Calculated properties

r²SCAN run on cubic Ti₃TaN in Pm3̄m, no. 221 finished: calculated energy band gap = 0.00 eV
r²SCANh run on monoclinic Cu₂GeTeS₂ in Cc, no. 9 finished: calculated energy band gap = 0.53 eV
DD-RSH-CAM with spin-orbit coupling run on Sr2PbO4 in Pbam finished: calculated energy band gap = 3.64 eV [experiment: band gap 1.75 eV (orthorhombic Pbam, powder, 300 K, UV-Vis diffuse reflectance)]
r²SCAN run on trigonal Cd₂SeS in P3m1, no. 156 finished: calculated energy band gap = 1.21 eV